Simulation summary

DFT (PBEsol) gives Sn [P63/mmc] a cell volume per atom of 34.9 A^3/atom. Measurements on Sn (I41/amd) find a volume of 27.06 Å³/atom (298 K, diffraction).
PBE+U gives Mn7CdO12 [Im-3] an a of 7.497 Å.
DFT-LDA gives WS3 [P4/nmm] (at 1 GPa) a cell volume per atom of 26.3 A^3/atom.
DFT (PBE) predicts that LaAlTa2O8 [P2] has a hole effective mass mh* harmonically averaged over directions of 2.250 m_e.
rev-vdW-DF2 gives W2TiMoSe8 [Pmm2] (at 1.5 GPa) a calculated energy gap of 0.00 eV.
SevenNet-0 (machine-learned potential) predicts that ε-TaN [P-62m] (biaxial ε∥ = -3%, (0001) plane) has a strain energy per atom of 25.80 meV per atom and a direction-averaged in-plane stress σip (positive for tension) of -11.72 GPa.
DFT-LDA predicts that BaCa2F6 [P-3m1] (biaxial ε∥ = +1.6%, (0001) plane) has a calculated smallest valence-to-conduction band gap at the same k-point of 6.529 eV.
PET-MAD-S 1.6 (machine-learned potential) gives Ga2AlN3 [P3m1] a stiffness matrix element C44 of 100.7 GPa.
DFT (PBE) predicts that Hf3Ni2Si3 [Cmcm] (+1% biaxial strain in the (001) plane) has an a of 3.887 Å, a cell parameter along the b axis of 9.966 Å, a c-axis length of 12.84 Å, a crystal density of 9.840 g/cm^3, an avg. NN distance rNN of 2.471 Å and a shortest center-to-vertex distance in the Si coordination polyhedron of 2.302 Å. Measurements on Hf3Ni2Si3 (Cmcm) find a = 3.831, b = 9.862, c = 13.003 Å (diffraction, on the paper's own axes). Measurements on unstrained Hf3Ni2Si3 (orthorhombic, Cmcm) find a density of 9.97 g/cm³ (X-ray density, X-ray diffraction).
PBE+U gives MnVO2F2 [Ama2] a cell volume per atom of 12.1 A^3/atom.
vdW-DF predicts that Pt3PdGeSi3 [Pm] (at 5 GPa) has a density of states within about 0.2 eV of the Fermi energy of 0.241 states/eV per atom.
GLLB-SC predicts that PbCdS2 [P3m1] (pressurized to 2 GPa) has a calculated energy gap of 2.28 eV.